Crystal  Space group  System  Method  Remark  Result  experiment
IrSbP  No. 14  -3% biaxial strain in the (001) plane  r2SCAN  doubtful  static relative permittivity 23.9  -
monoclinic barium bismuthate  No. 12  +2% biaxial strain in the (001) plane  SevenNet-l3i5 (machine-learned potential)  without LO-TO splitting  ω_max(Γ) 437 1/cm  unstrained BaBiO3 (monoclinic distorted perovskite, C2/m): highest zone-centre phonon 570 cm⁻¹ (Raman scattering)
MnCo2Al  No. 225  +1.2% biaxial strain in the (111) plane  PBEsol+SOC  -  magnetization M 1.01 μB per atom  unstrained MnCo2Al (Fm-3m): saturation moment per atom 1.01 μB (bulk)
ordered Cd0.2Hg0.6Zn0.2Se  No. 44  -  rev-vdW-DF2  doubtful: it includes the strain energy of another functional's geometry  E_f -0.31 eV/atom  -